crystal	symmetry	system	theory	result	experiment
In5N2P3	Cm, #8	-1% equibiaxial strain in (11-20)	PET-OMat-S (machine-learned potential)	volume 21.8 Å³ per atom	-
Ga7AlP8	P3m1	-1% biaxial strain in the (0001) plane	PET-MAD-S 1.6+D3(BJ) (machine-learned potential)	volume 19.7 Å³ per atom	-
CoCrSi2	P2_1, #4	shear strain of +4.5% between the [001] and [010] directions	GGA-PBE	magnetic moment 0.15 μB per atom	-
Ga5ScN6	R3, #146	keeping the Ga5AlN6 lattice	GGA-PBEsol	electron effective mass 0.23 electron masses	-
AgBiPCl	Pmn2_1, #31	uniaxially strained by +0.75% along [100]	PBE+D3(BJ)	energy relative to the unstrained cell 0.230 meV/atom; uniaxial stress, positive in tension 0.421 GPa	-
1:2 ordered perovskite barium magnesium niobate	-	at a pressure of 2.5 GPa	HSE06@PBE	calculated band gap 4.71 eV	-
Au4Pd5Sn3	P3m1	-	GGA-PBEsol	formation energy -0.27 eV per atom	-
P2Te3	Pnma, #62	-3% equibiaxial strain in (100)	PBE+D3(BJ)	volume 24.6 Å³ per atom	-
ordered Mg0.8Zn0.2O	Immm, #71	-	PBE+D3	volume 9.5 Å³ per atom	-
fluorite cadmium fluoride	-	-	BLYP	volume 14.3 Å³ per atom	volume 13.03 Å³/atom (diffraction)
AuBiSe4	P2/m, #10	-	GGA-PBEsol	calculated band gap 0.00 eV	-
MnPdAs2O7	C2/c	-	PBE+U	lattice constant a 13.67 Å; lattice constant b 5.399 Å; lattice constant c 9.257 Å; β of the conventional cell 100.7 °	-
Al3V2As3	R32	-	GGA-PBEsol	magnetic moment 0.28 μB per atom	-
ordered Sn0.2Ge0.4Si0.4	R3m, #160	-2.4% equibiaxial strain in (0001)	PET-OMAD-S (machine-learned potential)	energy relative to the unstrained cell 9.568 meV/atom; mean in-plane stress, positive in tension -2.497 GPa	-
MnCuF4	Cmmm, #65	-	CHGNet 0.3.0 (machine-learned potential)	lowest optical phonon at the zone centre (negative if imaginary) -235.2 cm⁻¹	-
Sn3SiO8	Cmmm	+1% uniaxial strain along [001]	PW91	hole mass (harmonic mean over directions) 1.656 m_e; energy relative to the unstrained cell 1.113 meV/atom; uniaxial stress, positive in tension 3.034 GPa	-